Calculated properties

Formula & Space group & System & Functional & Remark & Result & measured \\
\hline
K3GaS3 & P21/c & (012) surface, another cut & DFT (r2SCAN) & - & surface energy 0.30 J/m² & - \\
PtSi$_{29}$N$_{40}$ & #1 & - & DFT (r2SCAN) & - & magnetization M 0.00 μB per atom & - \\
gallium antimonate (GaSbO$_4$) & #65 & (010) surface & DFT (PBEsol) & - & VBM depth below vacuum 7.74 eV & - \\
barium cobalt orthosilicate (BaCoSiO$_4$) & #173 & - & DFT (r2SCAN) & the magnetic order is undecided & maximum magnetic moment on an individual atom 2.43 μB; magnetization 0.00 T; energetic preference for ferromagnetism over the lowest-lying alternative ordering -2 meV per magnetic atom & - \\
Bi$_4$MgO$_9$ & #13 & - & DFT (r2SCAN) & - & volumetric mass density 8.38 g/cc; energy relative to competing phases 68 meV/atom; E$_{coh}$ per atom 3.90 eV/atom & - \\
strontium selenate (SrSeO$_4$) & #88 & - & hybrid DFT (HSE06) & - & calculated electronic band gap 5.87 eV & - \\
DyRu2P2 & I4/mmm, tetragonal & - & DFT (r2SCAN) & - & E$_{form}$ -1.15 eV/atom & - \\
ZrMn6Sn6 & P6/mmm & - & DFT (r2SCAN) & - & maximum magnetic moment on an individual atom 3.63 μB; magnetization 0.00 T; unsigned degree of spin polarisation at E$_F$ 0.00 %; energetic preference for ferromagnetism over the lowest-lying alternative ordering -24 meV per magnetic atom & ordered moment = 2.11 μB (powder, for Mn, 2 K, neutron diffraction) \\
dibarium silicide (Ba$_2$Si) & #62 & (011) surface & r2SCAN+rVV10 & - & surface energy 0.61 J/m² & - \\
Ga4SnO8 & C2/m & interstitial Ga & r2SCAN, against HSE06's band edges & - & energy separation between the deepest defect level and the nearest band edge 2.01 eV & - \\
In7GaAs8 & F-43m & - & r2SCAN+rVV10 & - & E$_{form}$ -0.36 eV/atom & - \\
V$_4$P$_3$ & #63 & - & DFT (r2SCAN) & - & maximum magnetic moment on an individual atom 0.86 μB; magnetization 0.00 T; unsigned degree of spin polarisation at E$_F$ 0.00 %; energetic preference for ferromagnetism over the lowest-lying alternative ordering -16 meV per magnetic atom & - \\
Cu$_2$ZnSiTe$_2$Se$_2$ & #5 & - & hybrid DFT (HSE06) & - & calculated E$_g$ (direct) 1.47 eV; calculated band-gap energy (incl. SOC) 1.33 eV & - \\
NaCaSiO3(OH) & P21 & - & DFT (r2SCAN) & - & V/N 11.6 A^3/atom & volume = 11.62 Å³/atom (diffraction) \\
Ti$_3$GaAl$_2$ & #164 & (21$\bar{3}$2) surface & DFT (r2SCAN) & - & surface energy 1.65 J/m² & - \\
Ni$_2$AlO$_4$ & #227 & - & DFT (r2SCAN) & the magnetic order is undecided & magnetization M 0.43 μB per atom & - \\
SrSm$_2$Mo$_4$O$_{16}$ & #15 & - & hybrid DFT (HSE06) & - & volumetric mass density 5.28 g/cc & - \\
chalcopyrite AgAlSe2 & I-42d & (102) surface & DFT (r2SCAN) & - & surface energy 0.46 J/m² & - \\
CsNaSe & #129 & - & TDDFT on the F centre (PBE0, in an embedded cluster) & - & mean F-band absorption energy E$_{abs}$ from time-dependent DFT 2.32 eV; F-centre excitation energy (lowest band component, TD-DFT) 2.237 eV; F-center band splitting (TDDFT) 0.12 eV & - \\
yttrium disulfide (YS$_2$) & #14 & - & a fit to the RPA's screening (on r2SCAN's bands) & - & inverse screening length 1.33 Å⁻¹ & - \\
NbW & Cmmm & (101) surface & r2SCAN+rVV10 & - & work function φ 4.01 eV & - \\
magnesioferrite (magnesium ferrite) & - & (310) surface & DFT (r2SCAN) & - & surface energy 1.32 J/m² & - \\
ZnMoN$_2$ & #186 & - & DFT (r2SCAN) & - & G 125 GPa; Young modulus 323 GPa & - \\
Cd5Se4S & P3m1 & Na on Cd's site & the study of a defect (r2SCAN+rVV10, against HSE06's band edges, with one trapped carrier's self-interaction removed) & - & defect formation energy for a midgap Fermi level, minimized over the allowed atomic chemical potentials 0.65 eV & - \\